Simulation summary

Within LDA, selenium (space group P3_121) (under uniaxial strain of +1% in the [0001] direction) is found to have a volume per atom of 23.6 Å³ per atom. Measurements on unstrained Se (P3121) find a volume of 27.26 Å³/atom (diffraction).